Computed values

ordered In0.5Ga0.5N (010) in Pmc21, #26, 17.5 Å thick film
functional: PBEsol
ionization potential: 5.17 eV

β-GaSe in P63/mmc, sheet, 3 layers
functional: r2SCAN+D3(BJ)
electron affinity: 3.71 eV
measured: GaSe (phase not stated): electron affinity = 3.35 eV

PtSb, (10-10) slab, ca. 11 Å thick, outermost antimony exchanged for tin
functional: revPBE
work function: 4.04 eV

ordered Mg0.2Zn0.8O in Cm, #8, neutral zinc-site vacancy (V(Zn)) (site 1 of 4), cell size N_atoms = 30
functional: PBEsol
mean outward shift of the defect site's first shell of neighbours: 0.202 Å
largest shift of a host atom: 0.208 Å

HfCoNiSi2 in I-4m2, As substituting for Si, 1 in 10
functional: r2SCAN+rVV10
remark: doubtful: it includes the strain energy of another functional's geometry
substitution energy: 0.60 eV

ordered W0.5Mo0.5ZrSe4 in Pmm2, #25
functional: GFN1-xTB (tight binding)
remark: doubtful: it relaxed to a cell whose proportions differ from the given one's by over 8%
volume: 21.6 Å³ per atom

InGaAlAs3 (010) in Imm2, #44, 10.4 Å thick film
functional: PBE
mean distance to the nearest neighbour: 2.513 Å
distance between the film's outermost nuclei: 8.993 Å
shortest distance between two atoms: 2.441 Å

Na3LiNb4O12 in R3
functional: SevenNet-l3i5 (machine-learned potential)
bulk modulus: 88 GPa

alpha-Ga2O3 in R-3c, As substituting for O, 8.33% As
functional: r2SCAN
lattice constant a: 5.110 Å
lattice constant c: 14.33 Å
mean distance from the doped site to its 4 nearest neighbours: 2.460 Å
change in volume per atom: 11.14 %

HfSnS2Se2 in Pm
functional: PBE+D3(BJ)
energy of formation: -0.92 eV per atom

TiZrPTe2 in C2/m, #12, two-dimensional structure, 2 ML
functional: PBE+D3(BJ)
mean distance to the nearest neighbour: 2.643 Å
height between the outermost atoms: 16.09 Å
mean spacing of the layers: 9.493 Å

ordered GaTe0.5Se0.5 in P-6m2, #187, arsenic at the tellurium position (As(Te)), 1 of 8 replaced
functional: PBE+D3(BJ)
lattice constant a: 3.934 Å
lattice constant c: 15.89 Å
mean distance from the doped site to its 3 nearest neighbours: 2.430 Å
change in volume per atom: -2.238 %

1T-TiSe2 in P-3m1, sheet, 4 layers
functional: LDA
density of states within about 0.2 eV of the Fermi level: 0.321 states/eV per atom

lakargiite (CaZrO3), (100) slab, 5.8 Å thick film
functional: PBE
mean distance to the nearest neighbour: 2.051 Å
distance between the film's outermost nuclei: 4.755 Å
shortest distance between two atoms: 1.953 Å

HfNbW2C3 in R3m
functional: r2SCAN
density of states within about 0.4 eV of the Fermi level: 0.246 states/eV per atom

Ge2Sb4Se3Te5 in Cm, sheet, 1 layer
functional: rev-vdW-DF2
remark: doubtful
electron affinity: 5.36 eV

MgGe3O4 in P21/m, #11
functional: PBEsol
energy of formation: -1.51 eV per atom

AlN, two-dimensional structure
functional: SCAN
electron affinity: 2.14 eV

Sc5AlN6 (100) in C2/m, #12, 13.4 Å thick film
functional: PET-MAD-S 1.6+D3(BJ) (machine-learned potential)
surface energy: 1.67 J/m²

NaZnSb in P4/nmm, #129, gold at the zinc position (Au(Zn)), 1 of 8 replaced
functional: r2SCAN
substitution energy: 0.14 eV

TlBS3 in P21/c, #14
functional: r2SCAN
calculated widest gap near the Fermi level: 1.969 eV
calculated gap between filled and empty levels: 1.969 eV

ZrTiSi2 in Pmn21, (100) surface, 5.6 Å film
functional: rev-vdW-DF2
density of states within about 0.2 eV of the Fermi level: 0.542 states/eV per atom

NaSbTe2 in R-3m, #166, neutral copper interstitial (Cu(i)), cell size N_atoms = 28
functional: r2SCAN
calculated widest gap near the Fermi level: 0.837 eV
calculated gap between filled and empty levels: 0.000 eV
measured: undoped NaSbTe2 (alloy, Fm-3m): band gap = 0.47 eV

NaAuPb in Fmmm, (110) surface, 9.8 Å film
functional: PET-OMAD-S (machine-learned potential)
surface energy: 0.49 J/m²